Simulation summary

- O4Y2 (space group C2/m, monoclinic), ion: Cu, by: interstitial, directions: 1: r²SCAN (on a learned potential's structures, which DFT didn't relax again where its forces were small, with any size correction from that potential's own relaxations) diffusion barrier of interstitial copper along the most favourable path 1.231 eV
- wolframite-type MnMoO4 (space group P2/c), (010) surface: band alignment (HSE06, as a correction to r²SCAN+U+rVV10) E_CBM − E_CBM(GaAs) for the most stable facet in HSE06 -0.13 eV, hole barrier height Φ_h from GaAs (HSE06, most stable facet) 1.13 eV, HSE06 min(CBO, VBO) vs. GaAs -0.13 eV
- LaPtSc (111) surface (space group P4/nmm, tetragonal): r²SCAN+rVV10 specific surface energy 1.29 J/m2
- SbSiTe3 (space group R-3, rhombohedral): r²SCAN+D4 theoretical density 5.40 g/cm^3, energy above the convex hull of competing phases -22 meV per atom
- AgGaS5Zn3 (021) surface (space group P1, triclinic), atoms: as cut: r²SCAN+rVV10 ionisation energy I at the semilocal level 5.54 eV, electron affinity (semilocal DFT) 3.36 eV
- PX-phase lead titanate: DFT (r2SCAN) (remark: no self-trapped carrier was found) energy gain on self-trapping of an excess electron 0.00 eV, self-trapping energy of a metal- or metalloid-centered electron polaron 0.00 eV
- CdMgTe2 (space group R3m, rhombohedral): DFT (r2SCAN) calculated bandgap 1.82 eV
- ThFe2Co3 (space group Cmmm): DFT (r2SCAN) formation energy from the elements -0.05 eV/atom
- Ga2S5 (space group C2/m, monoclinic): r²SCAN+rVV10 calculated bandgap 1.63 eV
- RbSH (space group P21/m), (001) surface: r²SCAN+rVV10 specific surface energy 0.18 J/m2
- SbSn4Sr3 (100) surface (space group I4/mcm, tetragonal): r²SCAN+rVV10 work function 3.49 eV
- Be2CuGaTe4 (space group I-42m, tetragonal): DFT (r2SCAN) magnetization M 0.00 Bohr magnetons per atom
- spinel cadmium indate (space group Fd-3m, cubic): G0W0@r²SCAN (with r²SCAN's spin-orbit coupling added) calculated direct bandgap E_g,dir (G0W0 with SOC) 2.91 eV, lowest direct bandgap relative to the fundamental bandgap (one-shot GW with spin-orbit interaction) 0.08 eV
- Fe6Ga6Tb (space group Immm, orthorhombic): DFT (r2SCAN) (remark: 4f moments left out) largest local moment 2.46 Bohr magnetons, saturation magnetization 0.83 T, absolute value of the spin polarization at E_F 45 %, magnetic energy difference ΔE = E_other − E_FM (lowest-energy other order) 8 meV per magnetic atom
- Al2Ca5O14Si3 (space group C2/c, monoclinic), neutral O monovacancy, O-rich: DFT (r2SCAN) formation energy E_f 5.81 eV
- F3Li4 (space group R-3m, rhombohedral): DFT (r2SCAN) crystal elongation from the Wulff construction 1.07, flatness of the crystal's equilibrium form 1, percentage area of the main crystallographic form in the equilibrium habit 87 %, weighted surface energy of the Wulff shape 0.36 J/m2, nanoparticle formation energy (size 5 nm) -2.633 eV/atom, sphericity of the Wulff shape 0.822
- farringtonite magnesium phosphate (space group P2_1/c, monoclinic): r²SCAN+rVV10 K_0 85 GPa; vs measured: bulk modulus 81.6 GPa (chopinite (Mg-sarcopside), Mg3(PO4)2-II, powder, 300 K, synchrotron energy-dispersive XRD)
- AgSb3 (space group R-3m, rhombohedral): r²SCAN+rVV10 K_0 70 GPa
- InS3Y (space group Pnma, orthorhombic): DFT (r2SCAN) theoretical density 4.73 g/cm^3, energy above the convex hull of competing phases 86 meV per atom, cohesive energy E_c 4.57 eV/atom
- CrB-type yttrium monosilicide (111) surface: DFT (r2SCAN) work function 3.61 eV
- rock-salt calcium polonide: QSGW with the vertex fundamental gap from vertex-corrected quasiparticle self-consistent GW 2.99 eV, minimum direct band gap from QSGW with vertex corrections 3.09 eV
- RuIr3 (space group I4/mmm): DFT (r2SCAN) theoretical density 20.07 g/cm^3, energy above the convex hull of competing phases 4 meV per atom, cohesive energy E_c 6.95 eV/atom, electronic DOS g(E_F) 0.83 per eV per atom
- LiNiO4Sb (space group P4_122, tetragonal): hybrid DFT (HSE06) magnetization M 0.00 Bohr magnetons per atom
- CdLi2S4Si (space group Pmn2_1, orthorhombic): the study of doping limits (r²SCAN, against HSE06's band edges) n-type doping limit below the conduction band minimum 1.06 eV, Fermi-level limit for hole doping, measured upward from the top of the valence band 0.97 eV